DFT results

Mn$_{2}$AlB$_{2}$ MAB phase, -1% uniaxial strain parallel to [100] by HSE06 hybrid DFT -> V/N 8.7 Å^3/atom [measured: unstrained Mn2AlB2 (Cmmm): volume 9.35 Å³/atom (diffraction)]
Sn$_{2}$O$_{3}$ [P2$_{1}$/c], under biaxial strain of -2.25% in the (001) plane, other dimensions fixed by r2SCAN meta-GGA -> mean NN distance 2.059 Å, shortest Sn nearest-neighbour distance 2.022 Å, first-shell Sn bond distance (max.) 2.234 Å